First-principles data

crystal & symmetry & case & measured & method & remark & result \\
\hline
TaNb2N3 & Pmn21 & +0.8% biaxial strain in the (001) plane & - & PBE & - & density of states within about 0.4 eV of the Fermi level 0.101 states/eV per atom; energy relative to the unstrained cell 3.034 meV/atom; mean in-plane stress, positive in tension 5.621 GPa \\
MgMnTe2 & P-4m2, No. 115 & - & - & r²SCANh & - & largest spin moment on one atom 4.446 μB \\
trigonal Se & P3221 & -2.4% biaxial strain in the (0001) plane & unstrained Se (P3121): volume 27.26 Å³/atom (diffraction) & MACE-MPA-0+D3(BJ) (machine-learned potential) & doubtful: it relaxed to a cell whose proportions differ from the given one's by over 8% & volume 28 Å³ per atom \\
InScO3 & P3m1, No. 156 & lattice parameters set to YScO3 values & - & LAK & - & hole mass (harmonic mean over directions) 1.241 m_e \\
MnPBr & Pca21, No. 29 & treated as non-magnetic & - & PBEsol & doubtful: it includes the strain energy of another functional's geometry & energy relative to the ferromagnetic start 234.7 meV per Mn atom \\
BaPbSn2O6 & Amm2, No. 38 & +1% equibiaxial strain in (001) & - & optB88-vdW & - & volume 15 Å³ per atom \\
ordered SrZr0.5Ti0.5O3 & I4/m, No. 87 & +3% equibiaxial strain in (110) & - & PBEsol & - & calculated band gap 2.5 eV \\
TbNi4As12 & Im-3 & - & - & PBE & - & volume 18 Å³ per atom \\
TaNbO5 & Pmc21 & - & - & PBEsol & doubtful & hole mass (harmonic mean over directions) 4.824 m_e \\
MnFePd2 & Pmmm, No. 47 & - & - & PW91 & not the ground state & magnetic moment 1.9 μB per atom \\
ordered Ge0.8Si0.2 & Imma, No. 74 & +3% equibiaxial strain in (001) & - & Tersoff (force field) & - & volume 23 Å³ per atom \\
Na2CrFeF6 & C2/m, No. 12 & - & - & PBE & - & lattice constant a 10.37 Å; lattice constant b 3.211 Å; lattice constant c 7.497 Å; density 3.565 g/cm³; mean distance to the nearest neighbour 2.125 Å; β of the conventional cell 91.31 ° \\
w-AlN & - & uniaxial [11-20] strain of +2.4%, laterally clamped & - & PBE & - & energy relative to the unstrained cell 6.833 meV/atom; uniaxial stress, positive in tension 8.340 GPa \\
TiSi2C3 & P3m1, No. 156 & -4.5% equibiaxial strain in (0001) & - & GLLB-SC & - & electron effective mass 0.77 electron masses \\
Sc5InN6 & P2/m, No. 10 & - & - & PBE & - & electron effective mass 0.28 electron masses \\
La3AgSiS7 & P63, No. 173 & uniaxial [0001] strain of -2.25%, laterally clamped & - & HSE06 & - & calculated smallest direct gap 2.927 eV \\
Co2NiCu2 & R3m, No. 160 & -1.5% equibiaxial strain in (0001) & - & revPBE & - & magnetic moment 0.7 μB per atom \\
Gd2Ru2Al & Cmce, No. 64 & - & - & PBE+U & - & lattice constant a 5.959 Å; lattice constant b 9.796 Å; lattice constant c 7.098 Å \\
alpha-SnS & - & +1.2% equibiaxial strain in (100) & - & rVV10 & - & longest distance from Sn to its first shell of neighbours 2.717 Å; strain normal to the (100) plane -0.766 % \\
V2WCN2 & Pm & on the lattice of Ta2WCN2 & - & r2SCAN & - & mean distance to the nearest neighbour 2.028 Å; mean distance from the V site to its first shell of neighbours 2.115 Å \\
ScHf2Nb & Pmm2, No. 25 & -2% equibiaxial strain in (001) & - & MS2 & - & volume 21 Å³ per atom \\
Tl2SbBi & P4/mmm, No. 123 & - & - & PBE+D3(BJ) & - & density 10.34 g/cm³; mean distance to the nearest neighbour 3.327 Å; lattice constant a 4.706 Å; lattice constant c 5.363 Å; mean distance from the Tl site to its 12 nearest neighbours 3.487 Å \\
ordered Sn0.5Ge0.5O2 & Cmmm, No. 65 & +1% equibiaxial strain in (001) & - & rigid-ion Morse (force field) & - & energy relative to the unstrained cell 3.087 meV/atom; mean in-plane stress, positive in tension 4.580 GPa \\
LuFeCrO4 & R3m & - & - & CHGNet 0.3.0 (machine-learned potential) & - & volume 13 Å³ per atom \\